First-principles data

PBEsol run on Ba3Sn2As4 (space group P21/c), ε = +3.6% along [001], all other strain components zero (remark: doubtful: the k-points may have missed a band edge, or a crossing of bands) finished: CBM effective mass = 0.59 m0
SevenNet-l3i5 (machine-learned potential) run on ordered Sn0.25Ge0.25Si0.5O2 (space group Pm), -2.25% biaxial strain in (100), no Poisson relaxation finished: strain energy Es = 18.61 meV per atom, mean in-plane normal stress in the tension-positive convention = -14.67 GPa
PET-OMat-S (machine-learned potential) run on In2GaN3 (space group Pm), under uniaxial strain of +1.2% in the [010] direction finished: strain energy Es = 1.164 meV per atom, uniaxial stress (+ tensile, − compressive) = 2.111 GPa
PBEsol run on SrMgFeH6 (space group F-43m), on the lattice of CaMgFeH6 (remark: without LO-TO splitting) finished: top zone-centre optical mode = 1797 1/cm
LDA run on Cs2TlFeF6 (space group Fm-3m) finished: largest local magnetic moment (spin contribution) = 4.052 μB
PBE+D3(BJ) run on TaWS2Se2 (space group P3m1), +1.5% biaxial strain in the (0001) plane finished: N(E) within ~0.4 eV of EF = 0.342 states/eV per atom, strain energy Es = 6.353 meV per atom, mean in-plane normal stress in the tension-positive convention = 3.561 GPa
CHGNet 0.3.0 (machine-learned potential) run on Zr3SnO8 (space group I-42m) finished: average volume per atom = 11.8 Å^3/atom
PBEsol0 run on ordered W0.5Mo0.5S0.5Te1.5 (space group P3m1) finished: calculated direct band gap = 1.444 eV
vdW-DF-cx run on inverse spinel ferrosoferric oxide (remark: not the ground state) finished: N(E) within ~0.4 eV of EF = 1.036 states/eV per atom, spin polarization near the Fermi level = -26.99 %, largest local magnetic moment (spin contribution) = 3.858 μB [measured: ordered moment 3.6 μB (single crystal, for Fe, 298 K, B (octahedral) site, possibly 1.2% Ti, room temperature uncertain)]
AM05 run on Ca3FeN3 (space group P63/m), +1% biaxial strain in (0001), no Poisson relaxation finished: total magnetic moment per atom = 0.00 μB per atom
PBE run on CuPt-ordered InGaAs2 (space group R3m), -0.5% biaxial strain in the (0001) plane (remark: without LO-TO splitting) finished: top zone-centre optical mode = 235 1/cm
PBE+D3(BJ) run on Ca2PbSnF8 (space group P4mm) finished: formation energy = -3.00 eV atom⁻¹
PBEsol run on Fe6CoPt (space group P4/mmm), +1% biaxial strain in (001), no Poisson relaxation finished: N(E) within ~0.2 eV of EF = 0.623 states/eV per atom, spin polarization near the Fermi level = -41.45 %, largest local magnetic moment (spin contribution) = 2.718 μB, mean in-plane normal stress in the tension-positive convention = 4.252 GPa
PBE run on ordered SrMo0.5W0.5O4 (space group I-4) finished: formation energy = -2.62 eV atom⁻¹
PBEsol run on GeSi5N8 (space group Pm), +2.25% biaxial strain in the (001) plane, other dimensions held finished: strain energy Es = 17.66 meV per atom, mean in-plane normal stress in the tension-positive convention = 11.37 GPa
PBEsol run on WO2 (space group Pa-3) finished: bulk modulus B = 314 GPa
LDA run on Ca2BiCl (space group P3m1) (remark: without LO-TO splitting) finished: top zone-centre optical mode = 248 1/cm
PBE run on Cd2MgS2Se (space group Imm2) finished: directionally averaged hole effective mass (harmonic mean) = 0.403 m0
PBE run on InGaNAs (space group Pm), under uniaxial strain of +0.5% in the [010] direction finished: N(E) within ~0.2 eV of EF = 0.100 states/eV per atom
SevenNet-l3i5 (machine-learned potential) run on Pt3NiGe2Si2 (space group Pm), -4.5% biaxial strain in the (001) plane, other dimensions held finished: strain energy Es = 73.18 meV per atom, mean in-plane normal stress in the tension-positive convention = -19.24 GPa
PBEsol run on body-centered cubic aluminium finished: N(E) within ~0.2 eV of EF = 0.423 states/eV per atom, mean Fermi velocity ⟨vF⟩ = 16.07 10⁵ m/s
LDA run on PdP2 (space group C2/c), +1.5% biaxial strain in the (001) plane, other dimensions held finished: CBM effective mass = 0.18 m0
LDA run on TiSi2C3 (space group I-4m2), +2% biaxial strain in (001), no Poisson relaxation finished: calculated bandgap energy = 0.83 eV
WC run on Al2TaCo3 (space group Cm) finished: N(E) within ~0.4 eV of EF = 0.991 states/eV per atom, spin polarization near the Fermi level = -8.25 %, largest local magnetic moment (spin contribution) = 0.384 μB
rVV10 run on SiS2-type beryllium dichloride finished: directionally averaged hole effective mass (harmonic mean) = 2.808 m0
PET-OMat-S (machine-learned potential) run on ordered W0.5Mo0.5GeSi (space group P4mm) finished: bulk modulus B = 182 GPa
PBE run on ordered In0.25Sc0.375Al0.375N (space group Cm), in the In2Ga3Al3N8 lattice finished: directionally averaged hole effective mass (harmonic mean) = 0.956 m0
LDA run on lead zirconium oxide (space group Amm2), +2% equibiaxial strain in (001) finished: CBM effective mass = 0.32 m0
PBE+D3(BJ) run on bismuth oxyselenide (space group I4/mmm), under uniaxial strain of +3% in the [001] direction (remark: without LO-TO splitting) finished: top zone-centre optical mode = 442 1/cm
LDA run on TaVW2S8 (space group Pmm2) (remark: doubtful) finished: average volume per atom = 17.0 Å^3/atom
PBE0@PBE run on high tridymite (silicon(IV) oxide), under uniaxial strain of +1.2% in the [11-20] direction finished: calculated direct band gap = 7.955 eV [measured: unstrained SiO2 (P42/mnm): optical gap 8.75 eV (single crystal, 290 K, optical absorption threshold)]
PBE run on Re3Mn3In2C2 (space group Pmmm) (remark: not the ground state; doubtful: it includes the strain energy of another functional's geometry) finished: total energy with respect to the P4mm-ordered phase = -30.19 meV per atom